| Crystal | Space group | System | Functional | Remark | Result | experiment |
|---|---|---|---|---|---|---|
| In5 Sn3 | P4/mmm, #123 | - | SOGGA11 | - | D(E) averaged from about 0.4 eV below to about 0.4 eV above EF 0.476 states/eV per atom | - |
| Cd1 Cu4 Yb1 | F-43m, #216 | - | LDA | doubtful | D(E) averaged from about 0.4 eV below to about 0.4 eV above EF 0.483 states/eV per atom | - |
| La1 N2 O1 Ta1 | Pbcm, #57 | neutral native oxygen interstitial, 40-atom supercell, referenced to the pure elements | r2SCAN+D3(BJ) | - | defect formation enthalpy ΔHf -0.30 eV | - |
| HfTi7C4N4 | R3m | Bi substituting for Ti (site 6 of 7), 14.3% Bi | mBEEF | doubtful | D(E) averaged from about 0.4 eV below to about 0.4 eV above EF 0.187 states/eV per atom | - |
| Ca1 La2 O2 | I4/mmm, #139 | - | PBEsol | - | heat of formation -2.25 eV atom⁻¹ | - |
| Ge1 La1 N1 Ni2 | C2/c, #15 | neutral germanium vacancy defect, 30 atoms per supercell | HSE12s | - | D(E) averaged from about 0.4 eV below to about 0.4 eV above EF 0.374 states/eV per atom | - |
| Ta2 V1 W3 (110) | P4/mmm, #123 | 4.5 Å thick film | r2SCAN | - | E_vac − EF 4.70 eV | - |
| Ti7Ni6 | R-3m | (10-11) surface, 4.1 Å film | PBEsol | - | surface energy γ 2.55 J/m2 | - |
| Ni2 V3 (110) | I4/mmm, #139 | 7.0 Å thick film | PBEsol | - | calculated electronic band gap 0.00 eV | - |
| B4 C1 O4 (110) | I-4, #82 | 16.1 Å thick film | HSE06 | - | EA 2.22 eV | - |
| Ba2ScO4 | I4/mmm | (100) surface, 8.3 Å film | WC | doubtful: it includes the strain energy of another functional's geometry | surface energy γ 0.86 J/m2 | - |
| Ca6 Ge2 O1 | P2_1/c, #14 | neutral nitrogen interstitial, 36 atoms per supercell | r2SCAN+rVV10 | - | total magnetic moment per cell 1 μB; maximum site-projected spin moment 0.022 μB | - |
| Mn1 Sn2 Te4 | C2/m, #12 | - | HSE06 | - | D(E) averaged from about 0.2 eV below to about 0.2 eV above EF 0.287 states/eV per atom; degree of spin polarisation around EF 2.24 %; maximum site-projected spin moment 4.306 μB | - |
| ordered BiSbS1.5Se1.5 | - | neutral selenium vacancy defect (next to 3 Bi and 2 Sb) in a sheet, 30 atoms per supercell | HSE06 | - | calculated widest gap in the density of states around EF 1.126 eV; calculated gap between the highest occupied and lowest unoccupied levels 1.126 eV | - |
| InAlSe2 | P-1 | (010) surface, 15.1 Å film | HISS | - | EA 4.03 eV | - |
| Hf8 Si1 | I4/mmm, #139 | - | HSE06 | - | D(E) averaged from about 0.2 eV below to about 0.2 eV above EF 0.739 states/eV per atom | - |
| Ho1 Rb1 S2 | R-3m, #166 | - | r2SCAN | not the ground state | average volume per atom 27.1 Å³ per atom | volume 26.87 Å³/atom (293 K, diffraction) |
| Mg1 S2 Te1 Zn2 (100) | Imm2, #44 | 4.0 Å thick film | HISS | - | calculated electronic band gap 3.34 eV | - |
| Sn1 Zr2 | I4/mmm, #139 | - | HSE06 | doubtful: it includes the strain energy of another functional's geometry | heat of formation -0.50 eV atom⁻¹ | - |
| Cs1 O8 P2 Ta1 | C2/m, #12 | chlorine substituting for oxygen (site 2 of 3), 1 in every 24 substituted | SevenNet-l3i5 (machine-learned potential) | - | substitution energy E_sub 2.47 eV | - |
| Mo1 Ta7 | I4/mmm, #139 | - | SevenNet-0 (machine-learned potential) | without LO-TO splitting | highest Γ-point phonon frequency 122 cm⁻¹ | - |
| SnPtS2Te2 | P3m1 | As substituting for S (site 1 of 2), 1 in 8 | r2SCAN+D3(BJ) | - | D(E) averaged from about 0.4 eV below to about 0.4 eV above EF 0.213 states/eV per atom | - |
| 2H-YCuO2 | - | mercury substituting for copper, 1 in every 8 substituted | HSE06 | - | substitution energy E_sub 2.33 eV | - |
| ordered Ga0.5Al0.5O | R-3m, #166 | lead substituting for aluminum, Pb doping level: 14.3% | r2SCAN+SOC | - | calculated gap between the highest occupied and lowest unoccupied levels 0.000 eV | - |
| FrPbF3 | R3c | - | r2SCAN | - | calculated widest gap in the density of states around EF 3.735 eV; calculated gap between the highest occupied and lowest unoccupied levels 3.735 eV | - |
| ordered Mg0.25Zn0.75S | P3m1, #156 | neutral zinc vacancy defect (site 5 of 6), 48-atom supercell, referenced to the pure elements | HSE06 | doubtful: it includes the strain energy of another functional's geometry | defect formation enthalpy ΔHf 5.42 eV | - |
| Cu2 Hf1 Rb2 Te4 (110) | C2/m, #12 | 11.9 Å thick film | r2SCAN+SOC | doubtful: it includes the strain energy of another functional's geometry | surface energy γ 0.27 J/m2 | - |
| Bi12 I1 S23 | Cm, #8 | - | HSE06+D3(BJ) | - | calculated widest gap in the density of states around EF 1.254 eV; calculated gap between the highest occupied and lowest unoccupied levels 1.254 eV; maximum site-projected spin moment 0.528 μB | - |
| Pt5 Ru3 | P4/mmm, #123 | - | r2SCAN | - | a-axis length 2.723 Å; c lattice constant 15.74 Å | - |
| Pt5Pd3 | R-3m | - | PBEsol | - | D(E) averaged from about 0.4 eV below to about 0.4 eV above EF 1.580 states/eV per atom | - |
| Bi1 Ge1 Te3 | P2_1/m, #11 | two-dimensional (2D) nanosheet, layer count 1 | MS-B86bl | - | E_vac − EF 4.85 eV | - |
| Al2 La3 Sn2 (100) | Immm, #71 | 11.0 Å thick film | HSE06 | - | D(E) averaged from about 0.2 eV below to about 0.2 eV above EF 0.748 states/eV per atom | - |